DFT results

1. CaLu2O4 [Fd-3m]: MACE-MPA-0+D3(BJ) (machine-learned potential) longitudinal speed of sound in a polycrystal 5.047 km/s, transverse speed of sound in a polycrystal 2.588 km/s, elastic Debye temperature 352.0 K
2. Sc2S3 [Fddd], -1.6% uniaxial strain along [001]: PBEsol (remark: doubtful) mean electron effective mass 0.40 m_e
3. Fe14CoPb [Cmmm], on the lattice of Fe14CoGa: PBEsol net magnetic moment 2.05 μB/atom
4. Cs2SeS2 [Cmc21]: LDA hole mass (harmonic mean over directions) 2.825 m_e
5. Al3Cu6NbTi2 [P4/mmm], -1.5% biaxial strain in the (001) plane: r2SCAN density of states within about 0.4 eV of the Fermi level 0.475 states/eV per atom, spin polarisation near the Fermi level 8.50 %, largest spin moment on one atom 0.763 μB
6. C26H18Se2 [P-1], at 0.5 GPa: r2SCAN+D3(BJ) longest distance from Se to its first shell of neighbours 1.935 Å, change in volume -3.912 %
7. Bi2CaO6 [P-31m], -0.5% biaxial strain in the (10-10) plane: HSE06 computed smallest direct gap 3.020 eV, hole mass (harmonic mean over directions) 3.800 m_e, energy relative to the unstrained cell 0.437 meV/atom, mean in-plane stress, positive in tension -0.692 GPa
8. Ni2Rh5Re [I4/mmm], at 8 GPa: PBEsol change in volume -2.627 %
9. Co3Ti3GeSi2 [P-6], +3% uniaxial strain along [0001], other dimensions held: TPSS density of states within about 0.2 eV of the Fermi level 0.701 states/eV per atom
10. SnTi2Ca2O8 [C2/m], +3% uniaxial strain along [001]: PBEsol (remark: doubtful) mean electron effective mass 2.02 m_e
11. calcium zirconate (CaZrO3) [Amm2], on the lattice of PbZrO3: HSE06 computed smallest direct gap 5.567 eV, median energy of the optical transitions 10.01 eV
12. SnZr2La [Cmcm]: MACE-MPA-0 (machine-learned potential) lowest optical phonon at the zone centre (negative if imaginary) 48.96 cm⁻¹
13. Ti4PbO9 [C2]: PBEsol hole mass (harmonic mean over directions) 3.045 m_e, shear modulus (Hill average) 18.31 GPa, Young's modulus (Hill average) 50.93 GPa, Poisson's ratio (Hill average) 0.391, longitudinal speed of sound in a polycrystal 4.618 km/s
14. TaNa2CsSe4 [I-42m], on the lattice of CsNa2VSe4: PBEsol computed smallest direct gap 1.970 eV
15. MnCoFe [Pnma]: PET-OMat-S (machine-learned potential) (remark: without LO-TO splitting) highest zone-center phonon frequency 304 cm-1
16. Cu3Co [Pm-3m]: PET-OMat-S (machine-learned potential) shear modulus (Hill average) 52.38 GPa, Young's modulus (Hill average) 140.8 GPa, elastic constant C11 182.2 GPa, elastic constant C12 133.7 GPa, elastic constant C44 87.20 GPa, Poisson's ratio (Hill average) 0.344
17. TaCu2LiSeS3 [Imm2]: HSE06 volume 24.1 Å³/atom
18. CO2-III [Cmce], -1.2% uniaxial strain along [100]: r2SCAN+D3(BJ) mean electron effective mass 0.71 m_e
19. Pb3HgSSe3 [Pm], on the lattice of Cd3HgSSe3: LMBJ computed smallest direct gap 0.909 eV
20. InSH [Pm], -2% uniaxial strain along [001]: HSE06+D3 computed band gap 2.75 eV
21. C12H8N2O4 [P-1], at 4 GPa: HSE06+D3 lattice constant a 3.416 Å, lattice constant b 6.015 Å, lattice constant c 10.52 Å, density 1.920 g/cm³, mean distance to the nearest neighbour 1.157 Å, shortest distance from N to its first shell of neighbours 1.319 Å; vs experiment: C12H8N2O4 (P-1): a = 3.738, b = 6.393, c = 10.779 Å (single crystal, 298 K, single-crystal X-ray diffraction, on the paper's own axes)
22. CH3N3O2Se [P-1], at 8 GPa: HSE06+D3(BJ) computed smallest direct gap 4.973 eV
23. Pd3Co2 [Cmmm]: PBEsol+SOC net magnetic moment 0.95 μB/atom
24. Cs4Au2PBi [Amm2]: LDA volume 35.4 Å³/atom